First-principles data

formula & space group & system & method & volume per atom [Å³/atom] & experiment \\
\hline
Na$_{2}$ZnO$_{2}$ & Ibam, #72 & - & PBEsol & 13 & - \\
Cd$_{2}$InBiO$_{6}$ & R3, #146 & - & HSE06 & 13 & - \\
LaRuAsO & P4/nmm, #129 & - & PBEsol+U & 18 & - \\
LaNi$_{3}$Cu$_{2}$ & P6/mmm, #191 & - & PBEsol & 14 & - \\
ScNbAl$_{4}$ & F$\bar{4}$3m, #216 & - & optB88-vdW & 17 & - \\
CdZnSe$_{2}$ & I$\bar{4}$2d, #122 & - & MACE-MPA-0+D3(BJ) (machine-learned potential) & 26 & - \\
InAlB2N4 & I-42m & - & r2SCAN & 9 & - \\
L12 TiIr$_{3}$ & - & - & PET-OMAD-S (machine-learned potential) & 14 & volume = 14.21 Å³/atom (diffraction) \\
TiZrCGe & P$\bar{6}$m2, #187 & - & rev-vdW-DF2 & 15 & - \\
LaBN$_{2}$ & R$\bar{3}$m, #166 & - & PBEsol & 16 & LaBN2 (P-1): volume = 12.64 Å³/atom (diffraction) \\
LaNiZnSi & R3m & - & r2SCAN & 19 & - \\
ScInN2 & R3m & -1.5% biaxial strain in the (0001) plane & PBEsol & 15 & - \\
Ge & Cmcm, #63 & - & r²SCAN+SOC & 19 & Ge (Fd-3m): volume = 22.63 Å³/atom (diffraction) \\
Ge3N4 & P31c & +1.2% uniaxial strain along [11-20] & MACE-MPA-0+D3(BJ) (machine-learned potential) & 13 & - \\
Cs$_{2}$PdF$_{6}$ & P$\bar{3}$m1, #164 & - & SevenNet-l3i5 (machine-learned potential) & 20 & Cs2PdF6 (Fm-3m): volume = 20.25 Å³/atom (diffraction) \\
In2Ga2TeS5 & Cm & - & PET-OMAD-S+D3(BJ) (machine-learned potential) & 23 & - \\
KCN & Pmmn & - & r²SCAN+D3(BJ)-ATM & 22 & - \\
ScSi$_{2}$ & P6/mmm, #191 & - & HSE06 & 17 & volume = 14.97 Å³/atom (diffraction) \\
LaRhNiP$_{2}$ & I$\bar{4}$m2, #119 & - & r2SCAN & 16 & - \\
Ba$_{2}$Sb$_{2}$O$_{7}$ & Imma, #74 & - & HSE06 & 15 & - \\
Y$_{2}$Sc$_{2}$AlN$_{5}$ & R3m, #160 & +1% [1$\bar{1}$00] uniaxial strain & PBEsol & 12 & - \\
In$_{3}$GaSe$_{3}$S & R3m, #160 & at a pressure of 3 GPa & rVV10 & 26 & - \\
AuInSn & P6$_{3}$mc, #186 & - & r²SCAN+rVV10 & 24 & - \\
BaIr$_{2}$Pd & R3m, #160 & - & r²SCAN+rVV10 & 23 & - \\